First-principles data

crystal, space group, case, experimental value, theory, remark, result
cesium magnesium triiodide, P6₃/mmc, -, "band gap 4.8 eV (CsNiCl3 type, approximate value)", DFT (PBEsol), -, calculated smallest direct gap 3.164 eV
CdHg2Zn2Te5, R3m, -, -, hybrid DFT (HSE06), -, calculated band gap 0.87 eV
Cu₄Ti₃Si₂, P6̄2m, on the lattice of Ti3Cu4Ge2, -, DFT (PBEsol), doubtful, resistivity from phonons at 300 K (in the basal plane) 84.09 μΩ cm; resistivity from phonons at 300 K (along c) 72.33 μΩ cm; electron-phonon coupling constant λ 0.260; electrons' mean free path at 300 K 3.651 nm
Zn₄CdSe₄Te, Imm2, -, -, DFT (PBEsol), -, lowest optical phonon at the zone centre (negative if imaginary) 34.88 cm⁻¹
Si3Ge3N8, R-3m, -, -, DFT (PBEsol), -, lowest optical phonon at the zone centre (negative if imaginary) 144.9 cm⁻¹; mean electronic relative permittivity 6.103; mean lattice thermal conductivity at 300 K 47.37 W/(m K); lattice thermal conductivity across the c axis at 300 K 47.00 W/(m K); lattice thermal conductivity along the c axis at 300 K 48.12 W/(m K); mean lattice thermal conductivity at 300 K with a single isotope of each element 50.20 W/(m K)
GaNi₂Pd, P4/mmm, on the lattice of PdNi2Al, -, HSE03, -, density of states within about 0.2 eV of the Fermi level 0.260 states/eV per atom; spin polarisation near the Fermi level 1.48 %; largest spin moment on one atom 0.763 μB
SnSi₆C, Pm, -0.75% biaxial strain in the (100) plane, -, DFT (PBEsol), doubtful, lowest optical phonon at the zone centre (negative if imaginary) 41.93 cm⁻¹
scheelite-type scandium orthovanadate, -, +0.75% biaxial strain in the (001) plane, "unstrained ScVO4 (I41/amd): volume 11.79 Å³/atom (296 K, diffraction)", DFT (r2SCAN), -, volume 10.5 Å³/atom
BaSr3Hg4In4, Pm, on the lattice of BaSr3Zn4In4, -, hybrid DFT (HSE06), -, density of states within about 0.4 eV of the Fermi level 0.396 states/eV per atom
YLu₅O₉, P31m, -, -, DFT (PBEsol), -, energy of formation -3.55 eV/atom
Al₂GaN₃, I4̄m2, -, "Al2GaN3 (alloy, P63mc): band gap 4.87 eV (film, optical transmittance and reflectance)", rMGGAC, -, calculated band gap 3.99 eV
YRh2PtB, P4/mmm, -, -, DFT (PBEsol), -, lowest optical phonon at the zone centre (negative if imaginary) 82.22 cm⁻¹